1. mercurous fluoride (HgF) in I4/mmm, #139: SevenNet-0+D3(BJ) (machine-learned potential) average volume per atom 19.1 A^3/atom; vs lab value: volume = 18.25 Å³/atom (diffraction)
2. BiSbTe3 in Immm, #71: r2SCAN E_f -0.01 eV/atom